DFT results

DFT (PBEsol) run on HfNbMn2 [P4/mmm] finished: net magnetic moment μ = 0.11 Bohr magnetons per atom
DFT (PBEsol) run on Al2CoIr [P4/mmm], 1 + 1 superlattice finished: net magnetic moment μ = 0.05 Bohr magnetons per atom
MS0 run on Ag2AlCo4Sn [P4/mmm], 1 + 1 superlattice finished: net magnetic moment μ = 0.72 Bohr magnetons per atom
DFT (r2SCAN) run on Mn4TiZr [F-43m] (remark: doubtful) finished: net magnetic moment μ = 0.76 Bohr magnetons per atom
hybrid DFT (HSE06) run on EuAuAs [P63/mmc] finished: net magnetic moment μ = 2.33 Bohr magnetons per atom; vs experiment: saturation moment per atom 2.273 μB (in a saturating field, in the basal plane, 2 K, vibrating sample magnetometry)
MVS run on Co2Ga4Mn [P4/mmm] finished: net magnetic moment μ = 0.46 Bohr magnetons per atom
PBEsol+SOC run on OSTe2U2 [P21/m], 2 + 2 superlattice finished: net magnetic moment μ = 0.55 Bohr magnetons per atom
r2SCAN-L run on PuGa2 [P6/mmm] finished: net magnetic moment μ = 1.86 Bohr magnetons per atom
PBEsol+SOC run on Mn2Fe4SnSi [P4/mmm], 1 + 1 superlattice finished: net magnetic moment μ = 0.75 Bohr magnetons per atom
hybrid DFT (HSE06) run on Gd2Ir3Rh3C2 [R-3m], 1 + 1 superlattice finished: net magnetic moment μ = 1.39 Bohr magnetons per atom
DFT (PBEsol) run on CoFe4NiPt6 [P4/mmm], 2 + 2 superlattice finished: net magnetic moment μ = 1.32 Bohr magnetons per atom
hybrid DFT (HSE06) run on CoNiPd2Pt2 [P4mm], 1 + 1 superlattice finished: net magnetic moment μ = 0.78 Bohr magnetons per atom
DFT (LDA) run on AuNiPtZn [P4/mmm], 1 + 1 superlattice finished: net magnetic moment μ = 0.00 Bohr magnetons per atom
hybrid DFT (HSE06) run on MnRh [Pm-3m] finished: net magnetic moment μ = 2.28 Bohr magnetons per atom
HSE12s run on FeMoTa2 [P4/mmm] finished: net magnetic moment μ = 0.38 Bohr magnetons per atom
DFT (PBEsol) run on SrCo2Ga [Pmmn] finished: net magnetic moment μ = 0.56 Bohr magnetons per atom
DFT (r2SCAN) run on AlCoFeGaIr2Mn2 [Pmm2], 1 + 1 superlattice finished: net magnetic moment μ = 1.41 Bohr magnetons per atom
DFT (PBEsol) run on Cu3Au-type MnNi3 finished: net magnetic moment μ = 1.13 Bohr magnetons per atom; vs experiment: saturation moment per atom 1.02 μB (atomically ordered)
DFT (r2SCAN) run on GaGd3O [Pm-3m] finished: net magnetic moment μ = 4.47 Bohr magnetons per atom
DFT (PBEsol) run on BCCo2Dy [I4mm] finished: net magnetic moment μ = 0.97 Bohr magnetons per atom
TM run on Co2CuTi [P4/mmm] finished: net magnetic moment μ = 0.20 Bohr magnetons per atom
DFT (LDA) run on Co4CuNb [F-43m] finished: net magnetic moment μ = 0.44 Bohr magnetons per atom
DFT (r2SCAN) run on FePt2W [P4/mmm] finished: net magnetic moment μ = 0.88 Bohr magnetons per atom
DFT (PBEsol) run on CsCl-type HgNd finished: net magnetic moment μ = 1.87 Bohr magnetons per atom
MS-B86bl run on Fe3Co2Ir2Cu [P4/mmm], 2 + 2 superlattice finished: net magnetic moment μ = 1.65 Bohr magnetons per atom
DFT (r2SCAN) run on MgNbFe2 [Fm-3m] finished: net magnetic moment μ = 1.11 Bohr magnetons per atom
DFT (LDA) run on Fe3Ni3C2 [P321], 1 + 1 superlattice finished: net magnetic moment μ = 0.47 Bohr magnetons per atom
DFT (LDA) run on Mn2Ga2Se5, sheet, two layers, parallel, Se over a deeper Se finished: net magnetic moment μ = 1.05 Bohr magnetons per atom
OFR2 run on AsPS2U2 [P4/nmm], 2 + 2 superlattice finished: net magnetic moment μ = 0.74 Bohr magnetons per atom
DFT (PBEsol) run on Sc4Os3Ru3Co2 [R-3m], 1 + 1 superlattice finished: net magnetic moment μ = 0.08 Bohr magnetons per atom
DFT (PBEsol) run on Ag2AlCl6FeI2 [P1], 1 + 1 superlattice finished: net magnetic moment μ = 0.42 Bohr magnetons per atom
LAK run on Fe3Ni [C2/m] finished: net magnetic moment μ = 2.23 Bohr magnetons per atom